DFT results

Within Stillinger-Weber (force field), Zn5S3Se2 in R3m, no. 160 is found to have a volume of 21.0 Å³ per atom.

TiSi in Cmmm (-0.8% uniaxial strain along [001]) was studied in PET-MAD-S 1.6 (machine-learned potential), where its volume equals 14.5 Å³ per atom.

Ti2V2Si3Ge in Pmm2, no. 25 (under uniaxial strain of +3% in the [001] direction) was studied in PET-MAD-S 1.6 (machine-learned potential), where its volume equals 14.4 Å³ per atom.

Within PBEsol, Sr2NbTiO6 in P4/mmm, no. 123 ((110) biaxial strain, ε = -1.5%) is found to have a volume of 12.2 Å³ per atom.

PdNi7Si8 in Cm, no. 8 ((001) biaxial strain, ε = -1%) was studied in PBEsol, where its volume equals 12.1 Å³ per atom.

TmFe2In in Fm-3m, no. 225 was studied in PBEsol, where its volume equals 16.3 Å³ per atom.

Within PBEsol, Sr2HfSiO6 in Fm-3m, no. 225 is found to have a volume of 11.5 Å³ per atom.

ZnSe in P63mc, no. 186 was studied in PET-MAD-S 1.6 (machine-learned potential), where its volume equals 22.7 Å³ per atom. Experimentally, ZnSe (F-43m) has a volume of 22.55 Å³/atom (diffraction).

TiCoSi in Pnma, no. 62 was studied in PET-MAD-S 1.6 (machine-learned potential), where its volume equals 12.8 Å³ per atom.

Within PBEsol, InB2AlP4 in Amm2, no. 38 (under uniaxial strain of +2% in the [001] direction) is found to have a volume of 16.7 Å³ per atom.

Within PW91, rock-salt AgBr in Fm-3m is found to have a volume of 25.0 Å³ per atom. Measurements on it find a volume of 24.07 Å³/atom (diffraction).

Within PBEsol, KLi3H8N4 in I-4, no. 82 is found to have a volume of 10.4 Å³ per atom.

Within PET-OMat-S (machine-learned potential), HfSiN2 in P-6m2, no. 187 is found to have a volume of 10.2 Å³ per atom.

baddeleyite TiO2 ((010) biaxial strain, ε = -1.5%) was studied in PBEsol, where its volume equals 9.4 Å³ per atom. In the lab, unstrained TiO2 (P21/c) shows a volume of 8.68 Å³/atom (diffraction).

In4AsP3 in Pm was studied in PBE, where its volume equals 27.1 Å³ per atom.

marcasite-type RuTe2 in Pnnm, no. 58 (under uniaxial strain of +2.4% in the [100] direction) was studied in TPSS, where its volume equals 23.4 Å³ per atom. In experiments on unstrained RuTe2 (Pnnm), the volume is 22.66 Å³/atom (diffraction).

Within PBEsol, CTiO4 in F-43m, no. 216 is found to have a volume of 16.3 Å³ per atom.

Sc2Al3BN6 in Cm, no. 8 was studied in PBE, where its volume equals 10.9 Å³ per atom.

Within PBEsol, Cs4V2S5 in Cm (-2.4% biaxial strain in the (010) plane) is found to have a volume of 38.5 Å³ per atom.

Within PBE, rock-salt HfN in Fm-3m is found to have a volume of 11.7 Å³ per atom. As measured, HfN (Fm-3m) has a volume of 11.53 Å³/atom (diffraction).

Within PBE, MgZn6Se7 in R3m, no. 160 is found to have a volume of 24.1 Å³ per atom.

zinc-blende SiGe in F-43m, no. 216 was studied in TPSS, where its volume equals 21.9 Å³ per atom.

Within PBE, Cs2ScInBr6 in Fm-3m, no. 225 is found to have a volume of 39.9 Å³ per atom.

SbAl2P3 in P3m1, no. 156 was studied in MACE-MPA-0 (machine-learned potential), where its volume equals 23.4 Å³ per atom.